Calculated properties

* Bi3SSb3Se2Te6 (Cm, no. 8): DFT (LDA) volume 30 A^3/atom
* STe2Y2, 2D sheet: HSE06@PBE ionisation energy 6.1 eV
* TiMoCoAl5 (P4/mmm): DFT-PBE electronic density of states near the Fermi level (within about 0.4 eV) 0.742 states/eV per atom
* NbWS2Se2 (P-6m2), Sb substituting for S, 1 in 8: DFT-r2SCAN electronic density of states near the Fermi level (within about 0.4 eV) 0.375 states/eV per atom
* alpha-NaFeO2-type BiKS2, Bi(K)^0 defect, supercell size: 28 atoms, reference: pure elements: DFT-PBE formation energy 3.1 eV
* Al3BP4 (Cm, no. 8): DFT-PBE lattice parameter a 13.86 Å, lattice parameter b 3.703 Å, lattice parameter c 6.487 Å
* Cd3S3Se2Zn2 (Cm, no. 8), Sb(S) defect (next to 1 Cd and 3 Zn), on 1 of 9 sublattice sites: MACE-MPA-0 (machine-learned potential) ΔE_sub 2.0 eV
* SnPb3Ge4 (I-42m): PET-OMAD-S (machine-learned potential) formation energy 0.2 eV per atom
* α-BW: DFT-PBE lattice parameter a 3.144 Å, lattice parameter c 17.00 Å; vs experiment: a = 3.115, c = 16.92 Å (α-MoB type, tetragonal)
* WMoSe4 (Pmmn), sheet, 1 layer: HSE06@PBE theoretical band gap 2.0 eV; vs experiment: Mo0.5W0.5Se2 (monolayer, P63/mmc): optical gap = 1.65 eV (monolayer, 12 K, photoluminescence)
* LiNaNbO6Ta (R3, no. 146): rSCAN (remark: doubtful: it includes the strain energy of another functional's geometry) enthalpy of mixing ΔH_mix from the R3 end members Li2TaNbO6 and Na2TaNbO6 16.98 meV per atom
* Al2GaP3 (P3m1), Sn substituting for Al (site 2 of 2), 1 in 8: DFT-PBE (remark: doubtful) total spin magnetic moment of the cell 0.301 μ_B, maximum local spin moment 0.040 μ_B
* S2Sn, As(S) defect in a sheet, on 1 of 24 sublattice sites: DFT-HSE06 theoretical largest eigenvalue gap in the neighborhood of the Fermi level 1.226 eV, theoretical energy of the lowest unoccupied state relative to the highest occupied state 0.514 eV, total spin magnetic moment of the cell 1 μ_B, maximum local spin moment 0.245 μ_B
* ordered LaGe0.5Si0.5 (Amm2, no. 38), V(La)^0 defect (7-fold site), supercell size: 32 atoms, reference: pure elements: MACE-MPA-0 (machine-learned potential) formation energy 2.6 eV
* MnNiF4 (Cmmm): DFT-PBEsol lattice parameter a 6.672 Å, lattice parameter b 6.722 Å, lattice parameter c 3.147 Å
* TiVWMoS8 (Pmm2): PET-MAD-S 1.6 (machine-learned potential) (remark: doubtful: it includes the strain energy of another functional's geometry) formation energy -1.0 eV per atom
* B4Fe (Pnnm, no. 58), (0 0 1) surface plane, 4.5 Å thick film: DFT-r2SCAN (remark: doubtful) work function φ 5.4 eV
* ordered GaTe0.5Se0.5 (P63mc, no. 186), 2D sheet, 3 ML: SCAN (remark: doubtful) ionisation energy 5.7 eV
* ClNSr2 (R-3m, no. 166), In(Sr) defect, on 1 of 14 sublattice sites: DFT-PBEsol theoretical largest eigenvalue gap in the neighborhood of the Fermi level 0.721 eV, theoretical energy of the lowest unoccupied state relative to the highest occupied state 0.000 eV
* WS2, neutral W vacancy in a sheet, 36-atom cell, W-rich: SevenNet-0 (machine-learned potential) formation energy 3.8 eV
* AlGaO3 (R3c, no. 161), (11-20) surface plane, 9.8 Å thick film: DFT-PBEsol theoretical direct band gap 2.280 eV; vs experiment: AlGaO3 (alloy, R-3c): band gap = 6.45 eV (film, XPS energy-loss onset)
* zinc-blende InP (F-43m), (110) surface, 12.6 Å film: PBE0@PBE electron affinity 3.7 eV; vs experiment: electron affinity = 4.38 eV (single crystal, (110) face, photoelectric threshold minus gap)
* Cu3TaSe2S2 (Cmm2): DFT-PBE static dielectric constant ε0 7
* Co6NiPtSi8 (R3, no. 146): MACE-MPA-0 (machine-learned potential) formation energy -0.5 eV per atom